Computed values

According to r2SCAN, ThNiP (thorium nickel phosphide) (space group P6<sub>3</sub>/mmc, hexagonal) has a formation energy of -1.3 eV/atom. At the HSE06 level, LuCu<sub>3</sub>BeS<sub>4</sub> (lutetium copper beryllium sulfide) (space group Pc, monoclinic) shows a formation energy of -1.0 eV/atom. According to PBE, K<sub>5</sub>AuO<sub>2</sub>I<sub>2</sub> (space group Pbam, orthorhombic) has a formation energy of -1.2 eV/atom. According to r2SCAN, Hg<sub>4</sub>SO<sub>4</sub> (space group C222, orthorhombic) has a formation energy of -0.8 eV/atom. At the PBE level, the Cr-Pt-Au compound Cr<sub>2</sub>PtAu (space group I4/mmm, tetragonal) shows a formation energy of -0.1 eV/atom. At the PBE level, HoPt2Ge2 (space group P4/nmm) shows a formation energy of -0.8 eV/atom. According to PBE, NaMgP (sodium magnesium phosphide) (space group P4/nmm, tetragonal) has a formation energy of -0.6 eV/atom. According to PBE, CrB<sub>2</sub> (chromium boride) (space group R-3m, rhombohedral) has a formation energy of -0.4 eV/atom. Experimentally, CrB2 (C32, hexagonal, P6/mmm) has a formation enthalpy of -31 kcal/mol. According to r²SCANh, Ra<sub>2</sub>AcTaO<sub>6</sub> (radium actinium tantalum oxide) (space group R-3, rhombohedral) has a formation energy of -3.3 eV/atom. At the PBE level, zinc-blende CuBr shows a formation energy of -0.2 eV/atom. As measured, it has a formation enthalpy of -104.6 kJ/mol (sphalerite). At the r2SCAN level, YAuGe (yttrium gold germanide) (space group Imm2, orthorhombic) shows a formation energy of -0.9 eV/atom. According to r2SCAN, NiB (space group P213) has a formation energy of 0.0 eV/atom. Experimentally, NiB (Cmcm) has a formation enthalpy of -46 kJ/mol (quoted from thermochemical reference data). According to r²SCAN+D3, Bi<sub>2</sub>RhS<sub>4</sub>Br (space group C2/m, monoclinic) has a formation energy of -0.5 eV/atom. At the PBE level, Cs<sub>2</sub>TlMoF<sub>6</sub> (cesium thallium molybdenum fluoride) (space group Fm-3m, cubic) shows a formation energy of -2.4 eV/atom. According to PBE, SrP<sub>2</sub>O<sub>3</sub>N<sub>2</sub> (space group Cm, monoclinic) has a formation energy of -1.8 eV/atom. At the r2SCAN level, the Y-Ni-Pt compound YNiPt (space group P6<sub>3</sub>/mmc, hexagonal) shows a formation energy of -0.8 eV/atom. According to r2SCAN, the Ca-Ni-Sn compound Ca<sub>12</sub>Ni<sub>2</sub>Sn<sub>3</sub> (space group I4/mmm, tetragonal) has a formation energy of -0.4 eV/atom. At the r²SCAN+rVV10 level, PtO<sub>2</sub> (platinum oxide) (space group Cmmm, orthorhombic) (no spin) shows a formation energy of -0.5 eV/atom. Measurements on PtO2 (phase not stated) find a formation enthalpy of -134 kJ/mol (298 K). At the r2SCAN level, KPt<sub>4</sub>SiAs<sub>2</sub> (space group P4/mmm, tetragonal) (no spin) shows a formation energy of -0.6 eV/atom. At the r2SCAN level, VF<sub>3</sub> (vanadium fluoride) (space group Imma, orthorhombic) shows a formation energy of -3.2 eV/atom. In the lab, VF3 (R-3c) shows a formation enthalpy of -319 kcal/mol (298 K). According to PBE, Ba2CdSb2 (space group Cmc21) has a formation energy of -0.9 eV/atom. According to r2SCAN, Cs<sub>5</sub>BiCrO<sub>3</sub> (cesium bismuth chromium oxide) (space group P2<sub>1</sub>/m, monoclinic) has a formation energy of -1.4 eV/atom. At the r²SCAN+rVV10 level, BaZn2Si2 (space group I4/mmm) shows a formation energy of -0.4 eV/atom. According to r2SCAN, PtGeS (space group P213) has a formation energy of -0.7 eV/atom. According to r²SCAN+rVV10, CuAlCl<sub>4</sub> (copper aluminum chloride) (space group P3<sub>1</sub>21, trigonal) has a formation energy of -1.4 eV/atom. According to r²SCAN+U, Co2O(PO4) (space group I41/amd) has a formation energy of -1.8 eV/atom. At the r²SCAN+U level, La<sub>2</sub>Mn<sub>2</sub>O<sub>5</sub> (lanthanum manganese oxide) (space group Cmcm, orthorhombic) shows a formation energy of -2.8 eV/atom. At the r2SCAN level, 2H delafossite CuFeO<sub>2</sub> shows a formation energy of -1.2 eV/atom. Experimentally, CuFeO2 (R-3m) has a formation enthalpy of -122.5 kcal/mol (298 K). According to r2SCAN, Ba2NiOsO6 (space group Fm-3m) has a formation energy of -2.1 eV/atom. According to PBE, TlAg<sub>6</sub>Te<sub>3</sub> (thallium silver telluride) (space group P6<sub>3</sub>, hexagonal) has a formation energy of -0.1 eV/atom. According to r²SCAN+rVV10, FrRbI<sub>2</sub> (francium rubidium iodide) (space group R-3m, rhombohedral) has a formation energy of -1.7 eV/atom. According to HSE06, Ag<sub>2</sub>Se (silver selenide) (space group Fm-3m, cubic) has a formation energy of -0.2 eV/atom. When Ag2Se (P212121) is measured, the formation enthalpy is -38 kJ/mol (298 K).